Computed values

ordered Cd0.5Zn0.5Te in P3m1, no. 156
functional: PBE
atomic volume: 32.5 Å³ per atom

KMgBi in P4/nmm, no. 129
functional: PBEsol
atomic volume: 33.0 Å³ per atom

In3Ga4P2As5 in R3m
functional: PET-OMAD-S (machine-learned potential)
atomic volume: 24.3 Å³ per atom

Li2VNbO6 in R3, no. 146
functional: WC
atomic volume: 10.1 Å³ per atom

Pb3GeSn2 in P3m1, no. 156
functional: PET-MAD-S 1.6 (machine-learned potential)
atomic volume: 36.4 Å³ per atom

CaSnO3 in P4mm
functional: rigid-ion Morse (force field)
atomic volume: 13.0 Å³ per atom
observed: CaSnO3 (Pm-3m): volume = 10.97 Å³/atom (diffraction)

Al2B3N4P in Cm, no. 8, at 1.5 GPa
functional: LDA
atomic volume: 10.5 Å³ per atom

Ti4CN3 in Cmmm, no. 65, -0.5% biaxial strain in the (100) plane
functional: SevenNet-l3i5 (machine-learned potential)
atomic volume: 9.7 Å³ per atom

Cs2AgSbBr6 double perovskite, -3% biaxial strain in the (001) plane
functional: LDA
atomic volume: 31.3 Å³ per atom

ordered In0.5Ga0.5Sb in P3m1, no. 156
functional: PBEsol
atomic volume: 31.6 Å³ per atom

Cd6S3Se2Te in Cm, no. 8, +1.6% uniaxial strain along [010]
functional: Stillinger-Weber (force field)
atomic volume: 27.4 Å³ per atom

Y2O2Se in P-3m1, no. 164, -2% uniaxial strain along [0001]
functional: SevenNet-l3i5 (machine-learned potential)
atomic volume: 17.5 Å³ per atom

NbMo3S8 in P-6m2, +3% biaxial strain in the (0001) plane
functional: GFN1-xTB (tight binding)
remark: doubtful: it relaxed to a cell whose proportions differ from the given one's by over 8%
atomic volume: 18.3 Å³ per atom

Mn2SSe in P3m1
functional: BLYP
remark: not the ground state
atomic volume: 25.6 Å³ per atom

Bi2Te2Se in R3m, no. 160, -0.8% uniaxial strain along [1-100]
functional: PET-OMat-S+D3(BJ) (machine-learned potential)
atomic volume: 31.9 Å³ per atom

Sr3Ti2SnO9 in P4/mmm
functional: r2SCAN
atomic volume: 12.5 Å³ per atom

L10 CoNi in P4/mmm, at 15 GPa
functional: vdW-DF-cx
atomic volume: 9.9 Å³ per atom

PbHgZn2Te4 in Cm, no. 8
functional: PET-OMat-S (machine-learned potential)
atomic volume: 34.2 Å³ per atom

InGa2As3 in Imm2, no. 44
functional: rev-vdW-DF2
atomic volume: 25.7 Å³ per atom

rock-salt HgTe in Fm-3m, started as rocksalt
functional: PBEsol
atomic volume: 27.1 Å³ per atom
observed: HgTe (F-43m): volume = 33.50 Å³/atom (diffraction)

MgZn4S3Se2 in R3m, no. 160, -2.4% biaxial strain in the (0001) plane
functional: PBEsol
atomic volume: 20.5 Å³ per atom

Y2NBr3 in Ibam, no. 72, at 4.5 GPa
functional: r2SCAN
atomic volume: 22.7 Å³ per atom

Ba3Zr2HfO9 in P-3m1
functional: PBE
atomic volume: 15.0 Å³ per atom

SnCuO2 in Imma, no. 74
functional: rev-vdW-DF2
atomic volume: 17.1 Å³ per atom